cubic YMgCo4 [F-43m, #216] was studied in r2SCAN, where its V/N equals 14.4 A^3/atom.
orthorhombic GdRhO3 [Cmcm, #63] was studied in r2SCAN, where its V/N equals 11.4 A^3/atom.
RbPaF6 [P-31c] was studied in r2SCAN, where its V/N equals 21.8 A^3/atom. As measured, RbPaF6 (Cmme) has a volume of 17.73 Å³/atom (diffraction).
Within r2SCAN+U, monoclinic CrHF2 [C2/c, #15] is found to have a V/N of 11.0 A^3/atom.
orthorhombic Al2CO [Pmc21, #26] was studied in r2SCAN, where its V/N equals 11.1 A^3/atom.
Within r2SCAN, monoclinic Li6MoAs3 [C2/m, #12] is found to have a V/N of 16.9 A^3/atom.
Within r2SCAN+rVV10, hexagonal CsCuCl3 [P63, #173] is found to have a V/N of 39.9 A^3/atom. In experiments on CsCuCl3 (P6122), the volume is 26.94 Å³/atom (diffraction).
monoclinic NbI2Br2 [C2/m, #12] was studied in r2SCAN+rVV10, where its V/N equals 32.5 A^3/atom.